DFT results

DFT-PBE gives tetragonal YCu₄Al₈ (space group No. 139) (+1% biaxial strain parallel to (100)) (remark: doubtful) an out-of-plane strain normal to (100) of -0.696 %. PW91 predicts that tetragonal Cu₆InSn (space group No. 123) has a volume of 14.5 Å³/atom. DFT-PBEsol gives AgInSe2 (space group P4/nmm) (-1.5% biaxial strain in the (001) plane) a volume of 21.9 Å³/atom. As measured, unstrained AgInSe2 (I-42d) has a volume of 27.27 Å³/atom (diffraction). PBE+D4 predicts that rock-salt LiCl (space group Fm-3m) (+4.5% biaxial strain in the (110) plane, other dimensions held) (remark: doubtful) has a m_h* (harmonic average over directions) of 1.194 m_e. rSCAN predicts that trigonal La₂YLuO₆ (space group No. 156) (uniaxial strain ε = +1% along [112̄0]) has a calculated energy gap of 3.88 eV. DFT-PBE gives monoclinic IrPtSi₂ (space group No. 11) (+2% biaxial strain parallel to (010)) an a-axis length of 5.582 Å, a b of 3.514 Å, a cell parameter along the c axis of 6.217 Å, a ρ of 12.08 g/cm³, an avg. NN distance r_NN of 2.432 Å and a smallest first-neighbour distance of iridium of 2.417 Å. DFT-PBEsol gives trigonal CSi₇ (space group No. 156) a ρ of 2.483 g/cm³, an avg. NN distance r_NN of 2.178 Å, an a-axis length of 3.633 Å, a cell parameter along the c axis of 12.21 Å and an average distance from the C site to its 4 nearest neighbors of 2.102 Å. DFT-r2SCAN gives LaGa2 (space group P6/mmm) a D(E_F) of 0.429 states/eV per atom and a mean Fermi speed of 5.448 10⁵ m/s. DFT (LDA) predicts that rhombohedral Au₅Ag₂ (space group No. 166) (remark: doubtful: it includes the strain energy of another functional's geometry) has a ΔE_f of 0.03 eV per atom. PET-OMat-S (machine-learned potential) gives tetragonal Y₅Ni₂Bi (space group No. 140) a ΔE_f of -0.47 eV per atom. PBE+D3(BJ) predicts that monoclinic GaB₃N₂P₂ (space group No. 8) (+2% biaxial strain parallel to (001), zero out-of-plane strain) has an avg. NN distance r_NN of 1.689 Å, a smallest first-neighbour distance of boron of 1.411 Å and a longest B bond length in the first coordination shell of 1.692 Å. DFT-r2SCAN predicts that cubic Tl₂TeI₆ (space group No. 225) has a ρ of 5.600 g/cm³, an avg. NN distance r_NN of 3.188 Å, an a-axis length of 11.55 Å and an average distance from the Tl site to its 12 nearest neighbors of 4.082 Å. DFT-r2SCAN predicts that orthorhombic Ti₂MoCN₂ (space group No. 44) (at the lattice parameters of Ti₂HfCN₂) has a density of states within about 0.2 eV of the Fermi energy of 0.415 states/eV per atom. vdW-DF gives rhombohedral BaAl₂ZrO₆ (space group No. 155) (remark: doubtful: it includes the strain energy of another functional's geometry) a ΔE_f of -3.09 eV per atom. PET-OMat-S (machine-learned potential) gives monoclinic ordered GaSe₀.₂₅S₀.₇₅ (space group No. 6) an incompressibility of 32 GPa. DFT-PBEsol gives trigonal TiTa (space group No. 164) an a-axis length of 2.878 Å, a cell parameter along the c axis of 9.685 Å, a ρ of 10.94 g/cm³, an avg. NN distance r_NN of 2.850 Å and a shortest Ti–X distance (X any atom) of 2.822 Å. DFT-PBE gives tetragonal HoNd₄Mn₂Sb (space group No. 140) a volume of 27.7 Å³/atom. PBE+D3(BJ) gives 2H-WSe₂ (-3% biaxial strain parallel to (0001)) a total energy per atom referenced to zero strain of 28.15 meV/atom and an average in-plane stress (σ_xx + σ_yy)/2 (tensile > 0) of -7.905 GPa. rev-vdW-DF2 gives trigonal GeSc₄Te₇ (space group No. 164) a volume of 29.2 Å³/atom. rVV10 gives trigonal ordered ZrSe₀.₅Te₁.₅ (space group No. 156) (uniaxial strain ε = -1.2% along [11̄00]) an a-axis length of 3.882 Å, a cell parameter along the c axis of 27.53 Å, a ρ of 5.909 g/cm³, an avg. NN distance r_NN of 2.874 Å, a smallest first-neighbour distance of zirconium of 2.732 Å and a longest Zr bond length in the first coordination shell of 2.989 Å. PET-OMat-S (machine-learned potential) gives hexagonal HfWN₂ (space group No. 187) (remark: without LO-TO splitting) a maximum zone-center phonon frequency (no LO-TO splitting) of 548 1/cm. DFT-PBE gives orthorhombic WTiO₄ (space group No. 65) (uniaxial strain ε = +0.8% along [010]) a density of states within about 0.2 eV of the Fermi energy of 0.634 states/eV per atom, a total energy per atom referenced to zero strain of 0.833 meV/atom and a uniaxial stress (+ tensile, − compressive) of 2.904 GPa. bond-order (force field) gives rhombohedral ordered CdSe₀.₅Te₀.₅ (space group No. 160) (+1% biaxial strain parallel to (0001)) (remark: without LO-TO splitting) a maximum zone-center phonon frequency (no LO-TO splitting) of 212 1/cm. DFT-r2SCAN predicts that rock-salt HfN has an incompressibility of 292 GPa. Measurements on it find a bulk modulus of 306 GPa (rock salt, from single-crystal elastic constants).